crystal, symmetry, case, method, remark, maximum local spin moment [μB], experiment
Al₃O₆Sc, R3, "Zr substitutional on Sc, 1 in 4", GGA-PBE, doubtful, 0.498, -
NiP₂Se₆Sn, C2, -, GGA-PBEsol, -, 0.000, -
Bi2FeAlO6, R3, -, GGA-PBEsol, not the ground state, 3.950, -
calcite lutetium borate, R-3c, "Zn substitutional on B, 16.7% Zn", GGA-PBEsol, -, 0.153, -
paraelectric cesium dihydrogen phosphate, -, "neutral Cs monovacancy, 32-atom cell", r²SCAN, doubtful: the cell's symmetry or starting geometry may have kept it from a lower structure, 0.135, -
Li2Mn3NbO8, C2/m, -, r²SCAN, doubtful: the cell isn't fully relaxed, 3.680, -
HfVO4, I41md, "(110) surface, 7.1 Å film", r²SCAN, -, 1.586, -
wolframite-type manganese molybdate, -, -, RPBE+U, -, 4.528, -
ordered Mg₀.₅Zn₀.₅O, R-3m, "neutral Zn monovacancy, 52-atom cell", r²SCAN, -, 0.108, -
K2PdCl4, P4/mmm, "Ba substituting for K, under +0.75% of biaxial strain in the (001) plane, 1 in 8", HSE, -, 0.184, -
AlFeO₃, R32, -, BLYP, -, 3.702, -
manganese pyrovanadate, C2/m, -, LDA, -, 3.902, "Mn2V2O7 (alpha, triclinic, P-1): ordered moment = 5.19 μB (single crystal, for Mn, 4 K, single-crystal neutron diffraction refinement)"
NbO₄V, Imm2, "(100)-oriented surface, 5.9 Å film", HSE06+D3(BJ), -, 1.341, -
CrNaSe₂, R-3m, -, revPBE, -, 2.921, "ordered moment = 2.36 μB (for Cr, powder neutron diffraction)"
trirutile cobalt tantalate, -, -, r²SCAN, -, 2.688, -
AlCo₂O₄ spinel, -, -, GGA-PBEsol, -, 2.793, -
MnO₃Zr, R3c, -, r²SCAN, -, 4.467, -
Ba₂O₆RuZr, P4/mmm, "Cs substitutional on Ba, 1 in 8", HSEsol, -, 1.283, -
Cl₆GaTi, R3, "2D slab, 1 layer", GGA-PBEsol, -, 0.620, -
ordered Ga₀.₅Al₀.₅As, P3m1, "Ti substitutional on Ga (site 3 of 3), 1 in 9", GGA-PBE, -, 0.712, -
CrPtTe₂, P-3m1, -, HSEsol, -, 3.741, -
NaO₄V₂, P2/m, -, PBEsol+U, -, 1.474, -
ordered HfNCl₀.₅Br₀.₅, R3m, "neutral Hf monovacancy (site 2 of 2), 24-atom cell", PBE+D3(BJ), -, 0.347, -
manganese sulfide, R-3m, -, LDA, -, 4.364, "MnS (Fm-3m): ordered moment = 4.54 μB (powder, for Mn, 4.2 K, neutron diffraction)"